We ran PBE+U on cubic TlMn4Ni3O12 (Im-3, no. 204) and found that its lattice constant a is 7.415 angstrom.
When hexagonal V3Pb (P63/mmc, no. 194) (-0.5% biaxial strain in the (0001) plane) is calculated with r2SCAN, the lattice constant a is 5.701 angstrom, the c lattice constant is 4.543 angstrom, the volumetric mass density is 9.349 g/cc, the nearest-neighbor distance averaged over all atoms is 2.586 angstrom, the shortest V–neighbor distance in the first coordination shell is 2.496 angstrom and the d_max from V to its first coordination shell is 3.205 angstrom.
We ran LDA on cubic AuGa2 (Fm-3m, no. 225) and found that its lattice constant a is 6.028 angstrom, its volumetric mass density is 10.20 g/cc and its nearest-neighbor distance averaged over all atoms is 2.610 angstrom. Measurements on it find a = 6.07 Å (fluorite type (C1)).
When tetragonal La2Co2O3Se2 (I4/mmm, no. 139) (spins ferromagnetic) is calculated with PBEsol, the lattice constant a is 3.987 angstrom, the c lattice constant is 18.10 angstrom, the volumetric mass density is 6.942 g/cc and the nearest-neighbor distance averaged over all atoms is 2.289 angstrom. When La2Co2O3Se2 (I4/mmm) is measured, a = 4.071, c = 18.425 Å (295 K, powder X-ray diffraction).
We ran LDA on MgZnO2 (R-3m) and found that its lattice constant a is 2.973 angstrom, its c lattice constant is 14.45 angstrom, its volumetric mass density is 5.481 g/cc and its nearest-neighbor distance averaged over all atoms is 2.087 angstrom.
We ran PBEsol on monoclinic Pt3Ni5Ge3Si5 (Pm, no. 6) (+1.5% biaxial strain in the (001) plane) and found that its lattice constant a is 5.415 angstrom, its lattice parameter b is 3.530 angstrom, its c lattice constant is 11.47 angstrom, its volumetric mass density is 9.366 g/cc, its nearest-neighbor distance averaged over all atoms is 2.348 angstrom and its shortest Ni–neighbor distance in the first coordination shell is 2.243 angstrom.
When 2H-silicon carbide (at 10 GPa) is calculated with PBE, the lattice constant a is 3.048 angstrom, the c lattice constant is 5.000 angstrom, the volumetric mass density is 3.310 g/cc, the nearest-neighbor distance averaged over all atoms is 1.866 angstrom, the shortest Si–neighbor distance in the first coordination shell is 1.866 angstrom and the d_max from Si to its first coordination shell is 1.879 angstrom. In the lab, SiC (2H wurtzite, P63mc) at ambient pressure shows a density of 3.2 g/cm³ (single crystal, X-ray density, X-ray diffraction). In the lab, SiC (α, hexagonal, P63mc) at ambient pressure shows a = 3.082, c = 5.039 Å.
We ran PBEsol on powellite (calcium molybdate) and found that its lattice constant a is 5.205 angstrom, its c lattice constant is 11.30 angstrom, its volumetric mass density is 4.338 g/cc and its nearest-neighbor distance averaged over all atoms is 1.885 angstrom. In experiments on it, a = 5.24, c = 11.46 Å (H0_4) and the density is 4.256 g/cm³ (powellite (scheelite type), 298 K, X-ray density, X-ray diffraction).